Simulation summary

crystal	space group	system	lab value	functional	G₀W₀(HSE06) fundamental gap [eV]	smallest direct QP gap between same-spin bands from one-shot GW on HSE06 [eV]	CBM exchange splitting (G0W0, HSE06 starting point) [eV]	valence band edge spin splitting (HSE06+G0W0) [eV]
FeO	C2/c	start: HSE06	-	G0W0 from HSE06	2.39	2.39	0.00	0.00
CoAl₂O₄ spinel	-	start: HSE06	CoAl2O4 (Fd-3m): band gap 3.9 eV (powder, nanostructure, diffuse reflectance)	G0W0 from HSE06	6.14	6.49	0.00	0.00
O4 Pt1 V1	Cmmm, No. 65	start: HSE06	-	G0W0 from HSE06	1.41	1.42	0.00	0.00
In2 O7 V2	Cm, No. 8	start: HSE06	-	G0W0 from HSE06	2.52	2.71	0.34	2.69
Cr1 O4 Ti1	P2₁/c, No. 14	start: HSE06	-	G0W0 from HSE06	1.26	1.28	1.69	0.24
Ca1 O2 V1	I4₁/amd, No. 141	start: HSE06	-	G0W0 from HSE06	3.77	4.18	0.00	0.00